Calculated properties

| formula | symmetry | case | method | remark | result | experimental value |
|---|---|---|---|---|---|---|
| cubic Pb7SnTe8 | Fm-3m, No. 225 | - | HSE06 with spin-orbit coupling | - | theoretical band gap 0.0 eV | - |
| monoclinic SrPr2Sc2O7 | P21, No. 4 | - | r²SCAN+rVV10, without spin-orbit coupling, averaged at 300 K, over all directions | - | mean hole mass 5.11 mₑ | - |
| orthorhombic SrGe | P212121, No. 19 | - | DFT (PBEsol) | - | volume 28 Å³ per atom | SrGe (Cmcm): volume 28.46 Å³/atom (diffraction) |
| tetragonal Hf2Ta2Cu2Ge2Si4SeS | P4/nmm, No. 129 | - | r2SCAN meta-GGA | - | volume 16 Å³ per atom | - |
| molybdenite (MoS2) | P63/mmc, No. 194 | - | r²SCAN+rVV10 | - | magnetic moment 0.0 μB per atom | - |
| Ta2PbB2 | Pmmn | - | r2SCAN meta-GGA | - | formation energy -0.5 eV per atom | - |
| LiCu2Cd4Ga3Se10 | C2 | - | HSE06 hybrid DFT | - | theoretical least direct gap 1.45 eV; theoretical band gap with spin-orbit coupling 1.36 eV | - |
| tetragonal Cr4GaB4 | P-4m2, No. 115 | - | r2SCAN meta-GGA | - | formation energy -0.3 eV per atom | - |
| tetragonal InGa2AlAs4 | I-42m, No. 121 | H interstitial (H_{i}) | r²SCAN+rVV10, against HSE06's band edges | - | defect's donor level, below the conduction-band bottom 0.60 eV; defect's acceptor level, above the valence-band top 0.81 eV; defect's deepest level, from the nearer band edge 0.60 eV; formation energy of interstitial H⁺ at the valence-band top 1.28 eV | - |
| soluble anhydrite (CaSO4) | P6222, No. 180 | - | r²SCAN+rVV10 | - | volume 15 Å³ per atom | volume 14.73 Å³/atom (diffraction) |
| orthorhombic CdZnP4 (001) surface | C2221, No. 20 | - | band alignment in G0W0 (on r²SCAN's bands) | - | ionisation energy by G0W0 5.27 eV; electron affinity by G0W0 at the most stable face 3.27 eV | - |
| monoclinic W2N3 | Cm, No. 8 | - | r2SCAN meta-GGA | - | volume 11 Å³ per atom | - |
| hexagonal K2TaNbTe4 | P-6m2, No. 187 | - | r²SCAN+rVV10 | - | magnetic moment 0.0 μB per atom | - |
| triclinic GaAl3O6 | P-1, No. 2 | - | HSE06 hybrid DFT | - | magnetic moment 0.0 μB per atom | - |
| tetragonal HgBe4S5 (132) surface | I-4, No. 82 | - | r²SCAN+rVV10 | - | surface energy 0.7 J/m² | - |
| orthorhombic Ca4Ga6O12(O2) | Cmc21, No. 36 | - | HSE06 hybrid DFT | - | formation energy -2.3 eV per atom | - |
| cubic ReAs | P213, No. 198 | - | r2SCAN meta-GGA | - | volume 16 Å³ per atom | - |
| monoclinic LiSr2Zn2GaN4 | P21/m, No. 11 | - | r2SCAN meta-GGA | - | bulk modulus 110 GPa | - |
| orthorhombic FeRhB | Cmcm, No. 63 | - | r2SCAN meta-GGA | - | formation energy -0.2 eV per atom | - |
| triclinic Bi2B3Br3 (113) surface | P1, No. 1 | - | r²SCAN+rVV10 | - | surface energy 0.2 J/m² | - |
| CaMgAsN3 | Cc | - | HSE06 hybrid DFT | - | magnetic moment 0.0 μB per atom | - |
| rhombohedral Ti4GeN3 | R-3m, No. 166 | - | a learned potential, on slabs that it relaxed and DFT didn't | - | mean surface energy of the equilibrium shape, from slabs that a learned potential relaxed and DFT didn't 1.66 J/m²; share of the equilibrium shape on its main form of face, from slabs that a learned potential relaxed and DFT didn't 91 %; flatness of the equilibrium shape, from slabs that a learned potential relaxed and DFT didn't 1; elongation of the equilibrium shape, from slabs that a learned potential relaxed and DFT didn't 1.08; sphericity of the equilibrium shape, from slabs that a learned potential relaxed and DFT didn't 0.83 | - |
| AlTe | P63/mmc | - | r²SCAN+rVV10 | - | density 4.09 g/cm³; energy above competing phases 2 meV/atom; cohesive energy 3.56 eV/atom | - |
| AgTi8P4S8 | R-3m | - | r2SCAN meta-GGA | - | volume 18 Å³ per atom | - |
| TlCa2VRe2O12 | C2/c | - | r2SCAN meta-GGA | - | formation energy -2.3 eV per atom | - |
| tetragonal W2NiRu | I4/mmm, No. 139 | - | r2SCAN meta-GGA | - | magnetic moment 0.0 μB per atom | - |
| monoclinic Na12(CN2)5 | C2/m, No. 12 | - | r²SCAN+rVV10 | - | formation energy -0.5 eV per atom | - |
| orthorhombic ScNi3Cu2 (221) surface | Cmmm, No. 65 | non-spin-polarized | r2SCAN meta-GGA | - | work function 4.2 eV | - |
| rhombohedral Sc4W4C7 | R3m, No. 160 | - | r2SCAN meta-GGA | with spin-orbit coupling | energy above competing phases 31 meV/atom | - |
| Pd2Cu | Immm | - | r2SCAN meta-GGA | - | volume 14 Å³ per atom | - |
| AuBe5-type ZrNi5 | - | - | r2SCAN meta-GGA | - | mean energy of a set of vacancies 1.98 eV | - |
| monoclinic LaAuI2 (20-1) surface | C2/m, No. 12 | - | r²SCAN+rVV10 | - | surface energy 0.3 J/m² | - |